First-principles data

B11 TiCu, (110) in-plane biaxial strain of +1.5% by SevenNet-l3i5 (machine-learned potential) => average volume per atom 14.6 Å³/atom [lab value: unstrained TiCu (P4/nmm): volume 14.22 Å³/atom (diffraction)]